Simulation summary

compound & space group & method & volume [Å^3/atom] & measured \\
\hline
PdSn & R-3m, rhombohedral & DFT (PBEsol) & 18.6 & PdSn (Pnma): volume = 18.74 Å³/atom (diffraction) \\
Ga7AlP3As5 & Cm, monoclinic & MACE-MPA-0 (machine-learned potential) & 22.5 & - \\